First-principles data

Q: What does MACE-MPA-0+D3(BJ) (machine-learned potential) give for AlPSiS [No. 156]?
A: The volume per atom is 20.7 A^3/atom.

Task: estimate the HSE06 result for InAlAsBi [No. 59] (remark: doubtful: it includes the strain energy of another functional's geometry).
Answer: heat of formation -0.06 eV/atom

In experiments on unstrained AlMn2B2 (Cmmm), the ordered moment is 0.71 μB (for Mn, at 1.6 K, by neutron diffraction).
Task: estimate the PBEsol result for AlMn2B2 MAB phase [No. 65] (+2% uniaxial strain along [100], other dimensions held).
Answer: average DOS within approximately ±0.2 eV of the Fermi level 0.548 states/eV per atom, spin polarization ratio near the Fermi energy 23.16 %, largest on-site spin moment 0.386 Bohr magnetons, strain-induced change in total energy 5.052 meV per atom and tension-positive uniaxial stress 8.981 GPa

Q: What does MS-PBEl give for PdFe3P [No. 221]?
A: The average DOS within approximately ±0.2 eV of the Fermi level is 1.120 states/eV per atom, the spin polarization ratio near the Fermi energy is -72.41 % and the largest on-site spin moment is 2.630 Bohr magnetons.

Task: estimate the PBEsol result for PbSnZnBeSb4 [No. 82].
Answer: heat of formation 0.07 eV/atom

Task: estimate the SevenNet-l3i5 (machine-learned potential) result for ZrScBa2O6 [No. 225].
Answer: heat of formation -3.03 eV/atom

Q: What does PET-OMat-S (machine-learned potential) give for InGaB2N4 [I-42m] (remark: without LO-TO splitting)?
A: The highest Γ-point phonon frequency is 894 cm^-1.

Task: estimate the HSE06 result for TiTaMoRh [F-43m] (remark: doubtful: it includes the strain energy of another functional's geometry).
Answer: heat of formation -0.59 eV/atom

Q: What does r²SCAN give for Al3GaN3As [No. 156]?
A: The lowest zone-center optical phonon frequency (negative if imaginary) is 75.59 cm^-1.

Q: What does r²SCAN+rVV10 give for CoRuTiP2 [No. 119] (on the lattice of ScRuCoP2)?
A: The average DOS within approximately ±0.2 eV of the Fermi level is 0.562 states/eV per atom.

Task: estimate the HSE06 result for Zn2SSe [No. 115] (at 1.5 GPa).
Answer: theoretical smallest direct gap 2.774 eV

Q: What does LDA give for AgYSe2 [No. 164]?
A: The electron band mass is 0.39 m_e.